Computed values

| Formula | Space group | Case | Functional | Remark | Volume [Å³/atom] | expt. |
|---|---|---|---|---|---|---|
| Rb4In4As3P | P1 | - | HSE06 hybrid DFT | - | 32.9 | - |
| Pd₃Pt₁₂Co | P4/mmm | - | MACE-MPA-0 (machine-learned potential) | - | 15.3 | - |
| Sn₃MgO₄ | I4mm | - | r2SCAN+D3(BJ) | - | 16.8 | - |
| Ti₄N₃SO | Cm | +1.6% biaxial strain in the (001) plane | PET-OMat-S (machine-learned potential) | - | 12.3 | - |
| PtFe₇ | Cmmm | +1% biaxial strain in the (010) plane | MEAM (force field) | doubtful: it relaxed to a cell whose proportions differ from the given one's by over 8% | 12.4 | - |
| Pd₄RuFe₃Sc₈ | I4/mmm | at 9 GPa | r2SCAN meta-GGA | - | 15.5 | - |
| AlAgRu₃Mo₃ | Pmm2 | - | r2SCAN+rVV10 | - | 14.8 | - |
| AlInScN₃ | P3m1 | +1.2% uniaxial strain along [0001] | r2SCAN meta-GGA | - | 13.5 | - |
| BiSnCsBr₆ | P312 | - | HSE06 hybrid DFT | - | 45.1 | - |
| Tl₂AsGeH | P2₁/m | - | rev-vdW-DF2 | - | 23.8 | - |
| RuUB₄ | Cmmm | - | MS-B86bl | - | 9.9 | - |
| C₂₆H₁₆ | P1̄ | at 1.5 GPa | DFT-LDA | - | 7.7 | C26H16 (P-1) at ambient pressure: volume 9.36 Å³/atom (123 K, diffraction) |